DFT results

crystal, symmetry, case, method, remark, result, expt.
Sc3Y2Al2N7, R3m, -, PET-OMAD-S (machine-learned potential), -, V/N 11 Å3/atom, -
C3H5ClN2O, P21/c, -, rVV10, -, effective mass of electrons 2.08 m0, -
Co4ZnIn3, P4/mmm, -, DFT-HSE06, -, E_form 0.4 eV atom⁻¹, -
BaSrInSbO6, F-43m, -, DFT-HSE06, -, computed smallest direct gap 2.824 eV, -
Pb4SSe2Te, C2/m, (001) plane strained biaxially by +1.5%, DFT-PBEsol, doubtful, effective mass of electrons 0.12 m0, -
BaYFe4P4, P4/mmm, at 3 GPa, MACE-MPA-0 (machine-learned potential), -, elastic stiffness constant C44 62.16 GPa; Poisson's ratio (Hill) 0.240; aggregate compressional wave velocity VP 5.284 km/s; polycrystalline transverse sound velocity 3.091 km/s; Debye temperature from elastic constants 406.4 K, -
YZnIn, Imm2, -, PET-MAD-S 1.6 (machine-learned potential), -, lowest optical phonon frequency at Γ (imaginary shown as negative) 51.57 cm^-1, -
Ag8Pb, I4/mmm, -, PET-MAD-S 1.6 (machine-learned potential), -, V/N 19 Å3/atom, -
CoPt, P4/nmm, -, DFT-PBEsol, -, E_form 0.0 eV atom⁻¹, CoPt (P4/mmm): formation enthalpy = -25 kJ/mol (thermochemical compilation)
HfFeHg4, F-43m, -, BLYP, -, computed bandgap energy 0.0 eV, -
LiNbIrTl, F-43m, on the lattice of LiNbIrAl, DFT-r2SCAN, -, elastic stiffness constant C44 121.5 GPa; Poisson's ratio (Hill) 0.361; aggregate compressional wave velocity VP 5.164 km/s; polycrystalline transverse sound velocity 2.408 km/s; Debye temperature from elastic constants 331.2 K, -
VFeCoGa, P4222, -, DFT-PBEsol, doubtful, configurational energy (F-43m ordering taken as zero) -16.65 meV/atom, -
Cd2SiGeP3As, P1, -, DFT-r2SCAN, -, V/N 22 Å3/atom, -
La2PdPtGe2N2, P-4m2, +1.6% uniaxial strain along [110], DFT-PBEsol, -, density of states N(E) averaged over approximately EF ± 0.2 eV 0.394 states/eV per atom; elastic strain energy 1.727 meV/atom; tension-positive uniaxial stress 1.877 GPa, -
TiS5, Cmcm, -, DFT (LDA), doubtful: it includes the strain energy of another functional's geometry, E_form -0.8 eV atom⁻¹, -
Sr3Al2Cd4, C2/m, using the Sr3Al2Sn4 cell parameters, HISS, -, computed bandgap energy 0.0 eV, -
Ga3AlN4, P3m1, uniaxially strained by -1.6% along [0001], PET-MAD-S 1.6 (machine-learned potential), -, V/N 11 Å3/atom, -
silicon monophosphide, C2/m, -, CAM-B3LYP, "doubtful: differences from other cells or methods may come from unequal k-meshes, smearings or other settings", computed bandgap energy 4.5 eV, SiP (Cmc21): band gap = 1.71 eV
Ge2ZrF8, C2/m, "uniaxial ε_[010] = +1%, ε⊥ = 0", rev-vdW-DF2, -, computed bandgap energy 4.4 eV, -
TiAg2Al, P4/mmm, -, HSE12, -, elastic stiffness constant C44 71.81 GPa; highest spin moment of any atom 1.188 Bohr magnetons; Poisson's ratio (Hill) 0.333; aggregate compressional wave velocity VP 4.652 km/s; polycrystalline transverse sound velocity 2.327 km/s; Debye temperature from elastic constants 303.2 K, -
ScSn2TaO6, Fm-3m, -, DFT-r2SCAN, -, spectral reflectance at 589 nm 24.15 %; refractive index at a wavelength of 589 nm 2.933; imaginary part of the refractive index at 589 nm 0.008; refractive index at a wavelength of 193 nm 2.001; imaginary part of the refractive index at 193 nm 2.311; threshold energy for strong absorption (10 per micrometer) 3.383 eV, -
UAsSe, P4/nmm, -, mBEEF, -, total magnetic moment per atom 0.9 μB/atom, "saturation moment per atom = 0.43 μB (4.2 K, spontaneous moment from easy-axis magnetisation)"
HgGa2O2Se2, P1, -, DFT-PBEsol, -, Debye temperature from elastic constants 223.6 K, -
InGa3Al4P8, R3m, -, MACE-MPA-0+D3(BJ) (machine-learned potential), -, elastic stiffness constant C44 33.71 GPa; Poisson's ratio (Hill) 0.306; empirical-model Hv 6.006 GPa; aggregate compressional wave velocity VP 6.494 km/s; polycrystalline transverse sound velocity 3.431 km/s; Debye temperature from elastic constants 414.7 K, -